Simulation summary

crystal & space group & theory & remark & result & lab value \\
\hline
YPt$_{2}$Si(201) surface & Pnma & DFT-r2SCAN & - & work function 4.1 eV & - \\
barium cobalt orthosilicate & P6$_{3}$ & r2SCAN+U+rVV10 & the magnetic order is undecided & largest atomic moment 2.49 μB; magnetisation 0.00 T; lead of parallel spins over the best other order -2 meV per magnetic atom & - \\
PrVO$_{3}$ & P2$_{1}$/c & r2SCAN+U & - & bulk modulus 183 GPa & - \\
Ca3Si2P4 & P21/c & diffusion Monte Carlo on cohesion (with LDA's fixed nodes) & - & cohesive energy by diffusion Monte Carlo 4.10 eV per atom & - \\
Mn$_{5}$Ga$_{6}$ & C2/m & PBEsol+DMFT at 600 K with a fixed double counting & - & magnetic ions' share of the states at the poorer edge of the gap by DMFT, taken as 0 if there is no gap or a wide band sets it 0.00 % & - \\
Mn$_{4}$N$_{3}$ & I4/mmm & DFT-r2SCAN & - & formation energy -0.5 eV per atom & - \\
LiSiBO$_{4}$ & I$\bar{4}$ & DFT-HSE06 & - & calculated least direct gap 9.18 eV & - \\
Ga$_{2}$GeS & I$\bar{4}$2d & DFT-r2SCAN & - & density 4.59 g/cm³; energy above competing phases 11 meV/atom; cohesive energy 3.51 eV/atom & - \\
Sr$_{2}$GaSbO$_{6}$ & I4/m & DD-r2SCANH with spin-orbit coupling & - & calculated band gap 4.5 eV & band gap = 3.52 eV (powder, 295 K, diffuse reflectance) \\
Cs2Ba2O3 & P21/c & diffusion Monte Carlo on cohesion (with LDA's fixed nodes) & - & cohesive energy by diffusion Monte Carlo 3.93 eV per atom & - \\
MgFePt$_{6}$ & P4/mmm & DFT-r2SCAN & - & net magnetic moment 0.6 μB per atom & - \\
Cu2ZnSiTeS3 & Cm & r2SCAN+rVV10 & - & formation energy -0.5 eV per atom & - \\
Ni$_{18}$MnO$_{20}$ & I4/mmm & r2SCAN+U & - & largest atomic moment 2.66 μB; magnetisation 0.10 T; lead of parallel spins over the best other order -99 meV per magnetic atom & - \\
Sc$_{3}$TaN$_{4}$ & Cmmm & r2SCAN+DMFT at 600 K, paramagnetic & - & mass enhancement by DMFT 1.03; electronic heat capacity coefficient γ by DMFT, per formula unit 4.1 mJ/(mol K²); instantaneous local moment by DMFT 1.506 μB; lasting local moment by DMFT 0.06 μB; paramagnet's gap by DMFT 0.0 eV & - \\
anti-Ruddlesden-Popper Sr4Sb2O & I4/mmm & DFT-HSE06 & - & calculated least direct gap 1.69 eV & - \\
FeTa$_{2}$S$_{6}$ & P1 & r2SCAN+U & - & shear modulus 17 GPa; Young's modulus 42 GPa & - \\